Calculated properties

Crystal & Space group & System & Functional & Remark & Result & observed \\
\hline
CaZnIn5 & P4/mmm, #123 & substitutional Y impurity at the Ca site, 1 in 4 & r2SCAN meta-GGA & - & energy of substitution -0.33 eV & - \\
Cd2Zn2S3Te & Pm, #6 & neutral missing Cd atom (next to 4 S), 32-atom cell & HSE06 hybrid DFT & - & calculated largest eigenvalue gap in the neighborhood of the Fermi level 1.967 eV; calculated HOMO-LUMO energy gap ΔE_HL 0.000 eV & - \\
YCd2BiO6 & R3 & neutral H interstitial, 30-atom cell & DD-r2SCANH & - & calculated largest eigenvalue gap in the neighborhood of the Fermi level 1.571 eV; calculated HOMO-LUMO energy gap ΔE_HL 1.358 eV; M_tot per cell 1 μB; largest atomic spin magnetic moment 0.208 μB & - \\
TaNiSi & R-3m & (10-11) surface, 9.9 Å film & MS-PBEl & - & calculated VBM–CBM gap 0.00 eV & - \\
AuAg5(10-10) surface & P-62m, #189 & 4.3 Å film & HSE06 hybrid DFT & doubtful: it includes the strain energy of another functional's geometry & surface energy σ 0.88 J m-2 & - \\
Rb2ScSbTe4 & P2/m, #10 & - & PET-OMAD-S+D3(BJ) (machine-learned potential) & - & VRH shear modulus G 20.50 GPa; Hill-averaged Young's modulus 51.40 GPa; highest Gamma-point phonon wavenumber of the calculated cell 216.5 cm^-1; ν (Hill average) 0.254; v_L (polycrystal) 3.400 km/s; isotropic aggregate V_S 1.954 km/s & - \\
TiNb5Al2C4 & P3m1 & Sn substituting for Nb (site 2 of 5), 1 in 20 & SOGGA & doubtful: it includes the strain energy of another functional's geometry & energy of substitution 3.88 eV & - \\
Mg2Au4AgAl & R-3m & (11-20) surface, 11.4 Å film & SG4 & doubtful: it includes the strain energy of another functional's geometry & surface energy σ 1.06 J m-2 & - \\
ZrCoSi3 & Cmmm, #65 & - & SG4 & - & average DOS within approximately ±0.4 eV of the Fermi level 0.329 states/eV per atom & - \\
Ca2TiRh4As3 & P-4m2 & neutral Rh interstitial, 30-atom cell & DFT (PBEsol) & - & average DOS within approximately ±0.4 eV of the Fermi level 0.556 states/eV per atom & - \\
SnGe9Si2 & P-4m2, #115 & neutral missing Sn atom, 48-atom cell, from the pure elements & HSE06 hybrid DFT & doubtful: it includes the strain energy of another functional's geometry & formation enthalpy 2.52 eV & - \\
Pt2In3 & P-3m1 & Mg substituting for In (6-fold site), 1 in 18 & r2SCAN+SOC & - & average DOS within approximately ±0.4 eV of the Fermi level 0.228 states/eV per atom & - \\
BaPdGe2 & R-3m, #166 & neutral missing Pd atom, 52-atom cell, from the pure elements & r2SCAN meta-GGA & - & formation enthalpy 1.86 eV & - \\
Ti3MoIr(001) surface & Cmcm, #63 & 8.8 Å film & r2SCAN meta-GGA & - & workfunction 4.52 eV & - \\
rock salt MnN & - & - & HSE06 hybrid DFT & not the ground state & average DOS within approximately ±0.4 eV of the Fermi level 0.243 states/eV per atom; electron spin polarization in an energy window around E_F 84.51 %; largest atomic spin magnetic moment 3.869 μB & MnN (theta-MnN, tetragonally distorted NaCl type, I4/mmm): ordered moment 3.3 μB (for Mn, 300 K, neutron powder diffraction) \\
montebrasite (LiHAlPO5) & - & neutral Li-on-Al antisite defect (site 1 of 2), 36-atom cell, from the pure elements & MACE-MPA-0 (machine-learned potential) & - & formation enthalpy 6.70 eV & - \\
CaIrO4 & P2_1/c, #14 & - & HSE06 hybrid DFT & - & calculated VBM–CBM gap 0.00 eV & - \\
Ta2Mo & P-3m1, #164 & - & SCAN+rVV10 & - & average DOS within approximately ±0.4 eV of the Fermi level 0.961 states/eV per atom & - \\
LaY3Si4 & Amm2, #38 & - & MACE-MPA-0 (machine-learned potential) & - & VRH shear modulus G 54.90 GPa; Hill-averaged Young's modulus 132.1 GPa; highest Gamma-point phonon wavenumber of the calculated cell 340.6 cm^-1; LaSi–YSi mixing energy (Cmcm endmembers as reference) 26.65 meV/atom; ν (Hill average) 0.203; v_L (polycrystal) 5.586 km/s & - \\
BaMgAg2In & I-4m2, #119 & - & PET-MAD-S 1.6 (machine-learned potential) & - & bulk modulus K 47 GPa & - \\
Nb2Ru3Al(110) surface & P4/mmm, #123 & 4.4 Å film & r2SCAN meta-GGA & - & workfunction 4.57 eV & - \\
Ca2Bi3(100) surface & C2/m, #12 & 12.0 Å film & HSE06 hybrid DFT & - & average DOS within approximately ±0.2 eV of the Fermi level 0.368 states/eV per atom & - \\
RhPd7 & Fm-3m & neutral Rh vacancy, 32-atom cell, Rh-rich & r2SCAN meta-GGA & - & formation enthalpy 1.17 eV & - \\
Pt4S3Se3Te2 & Cm, #8 & - & rVV10 & without LO-TO splitting & highest optical phonon frequency at Γ 287 cm^-1 & - \\
Y2Sn3Si & C222_1, #20 & - & HSE06 hybrid DFT & doubtful: the cell and its end members may not have kept one structure & YSi2–YSn2 mixing energy (I41/amd endmembers as reference) 60.62 meV/atom & - \\
HfZrCN & P4mm, #99 & neutral N-on-C antisite defect (next to 4 Hf and 2 Zr), 48-atom cell & r2SCAN meta-GGA & - & average DOS within approximately ±0.4 eV of the Fermi level 0.229 states/eV per atom & - \\
Ca3SiO4Br2 & P-1 & (010) surface, 14.6 Å film & MACE-MPA-0 (machine-learned potential) & - & surface energy σ 0.45 J m-2 & - \\
Ag2MnSiS4 & I-42m, #121 & - & HSE06 hybrid DFT & - & mass density 4.070 g cm⁻³; nearest-neighbor distance averaged over all atoms 2.285 Å; unit cell dimension a 5.461 Å; c 11.69 Å; average distance between Ag and its 4 nearest neighbours 2.560 Å & - \\
Au5BiS4 & P-1, #2 & substitutional As impurity at the S site (2-fold site), 1 in 12 & HSE06 hybrid DFT & - & calculated largest eigenvalue gap in the neighborhood of the Fermi level 0.607 eV; calculated HOMO-LUMO energy gap ΔE_HL 0.000 eV & - \\
Na2PdO3 & C2/m, #12 & neutral missing Pd atom, 36-atom cell, from the pure elements & N12 & doubtful: it includes the strain energy of another functional's geometry & formation enthalpy 5.42 eV & - \\
CoPd2CuO & P4/mmm, #123 & - & r2SCAN meta-GGA & doubtful: the cell and its end members may not have kept one structure & Pd3CuO–Co3CuO mixing energy (Pm-3m endmembers as reference) -54.98 meV/atom & - \\
SrLaRh5As2 & P4/mmm, #123 & substitutional Ce impurity at the La site, 1 in 4 & r2SCAN meta-GGA & - & energy of substitution -0.90 eV & - \\